{"compound": "C₆Cl₂N₂S₄", "space_group": "P2₁/c", "system": "pressure: 6 GPa", "method": "rVV10", "lowest optical phonon at the zone centre (negative if imaginary) [cm⁻¹]": 42.96}
{"compound": "Mo₁₀CuAgAl₄", "space_group": "I-42m", "method": "SevenNet-0 (machine-learned potential)", "lowest optical phonon at the zone centre (negative if imaginary) [cm⁻¹]": 74.62}
{"compound": "Hf₄FeCu₃", "space_group": "P4/mmm", "method": "SevenNet-0 (machine-learned potential)", "lowest optical phonon at the zone centre (negative if imaginary) [cm⁻¹]": 40.70}
{"compound": "Ge₆Se₅Te", "space_group": "C2/m", "method": "MACE-MPA-0 (machine-learned potential)", "lowest optical phonon at the zone centre (negative if imaginary) [cm⁻¹]": -49.88}
{"compound": "TiIr₂Ge", "space_group": "Fm-3m", "method": "PET-OMat-S (machine-learned potential)", "lowest optical phonon at the zone centre (negative if imaginary) [cm⁻¹]": -83.73}
{"compound": "Ta₃Mn₈Cd", "space_group": "P3m1", "method": "MACE-MPA-0 (machine-learned potential)", "lowest optical phonon at the zone centre (negative if imaginary) [cm⁻¹]": 62.80}
{"compound": "Ti₂Fe₃Al", "space_group": "P4/mmm", "method": "PBEsol", "lowest optical phonon at the zone centre (negative if imaginary) [cm⁻¹]": 133.1}
{"compound": "strontium hafnium sulfide (SrHfS₃)", "space_group": "R-3", "method": "MACE-MPA-0 (machine-learned potential)", "lowest optical phonon at the zone centre (negative if imaginary) [cm⁻¹]": 62.09}
{"compound": "C10H6In2F4N4", "space_group": "C2/m", "method": "rVV10", "lowest optical phonon at the zone centre (negative if imaginary) [cm⁻¹]": 24.43}
{"compound": "MgY₃Sn₂", "space_group": "P4/mmm", "method": "HSE06", "lowest optical phonon at the zone centre (negative if imaginary) [cm⁻¹]": 36.97}
{"compound": "NbCo₃", "space_group": "R-3m", "method": "MACE-MPA-0 (machine-learned potential)", "lowest optical phonon at the zone centre (negative if imaginary) [cm⁻¹]": 96.56}
{"compound": "Fe₂IrB₃", "space_group": "R32", "method": "HSE06", "lowest optical phonon at the zone centre (negative if imaginary) [cm⁻¹]": 252.2}
{"compound": "Cu₂HgO₃", "space_group": "C2/m", "method": "MACE-MPA-0 (machine-learned potential)", "lowest optical phonon at the zone centre (negative if imaginary) [cm⁻¹]": -110.3}
{"compound": "SrNi₂GaAl", "space_group": "I-4m2", "method": "PBEsol", "lowest optical phonon at the zone centre (negative if imaginary) [cm⁻¹]": 132.2}
{"compound": "CaF2-type nickel disilicide", "system": "ε_biax = +1.5% in the (001) plane", "method": "GFN1-xTB (tight binding)", "lowest optical phonon at the zone centre (negative if imaginary) [cm⁻¹]": 163.2}
{"compound": "KGeO₂H", "space_group": "Cmcm", "method": "PBEsol", "lowest optical phonon at the zone centre (negative if imaginary) [cm⁻¹]": -69.19}
{"compound": "VFe6Ir", "space_group": "P4/mmm", "method": "SevenNet-0 (machine-learned potential)", "lowest optical phonon at the zone centre (negative if imaginary) [cm⁻¹]": 31.30}
{"compound": "wolframite-type magnesium tungstate", "space_group": "P2/c", "method": "PBEsol", "lowest optical phonon at the zone centre (negative if imaginary) [cm⁻¹]": 100.7, "mean electronic relative permittivity": 4.429, "long-wavelength refractive index (mean over directions)": 2.104, "measured": "refractive index 1.988 (at 633 nm, least principal value, prism coupler)"}
{"compound": "NiAg3Al3", "space_group": "R3m", "method": "PET-OMat-S (machine-learned potential)", "lowest optical phonon at the zone centre (negative if imaginary) [cm⁻¹]": 36.89}
{"compound": "TiPd₃Au₂", "space_group": "Cmmm", "method": "PET-OMat-S (machine-learned potential)", "lowest optical phonon at the zone centre (negative if imaginary) [cm⁻¹]": 82.69}
{"compound": "Y₃Ru₂Al", "space_group": "P4/mmm", "method": "r²SCAN", "lowest optical phonon at the zone centre (negative if imaginary) [cm⁻¹]": 76.10}
{"compound": "MgZr2Mo", "space_group": "P4/mmm", "method": "PBEsol", "lowest optical phonon at the zone centre (negative if imaginary) [cm⁻¹]": 98.68}
{"compound": "Zn3Sn3Se4Te2", "space_group": "C2/m", "method": "SevenNet-0 (machine-learned potential)", "lowest optical phonon at the zone centre (negative if imaginary) [cm⁻¹]": -113.0}
{"compound": "TaSnSe₂", "space_group": "P6₃/mmc", "method": "HSE06", "lowest optical phonon at the zone centre (negative if imaginary) [cm⁻¹]": 14.07}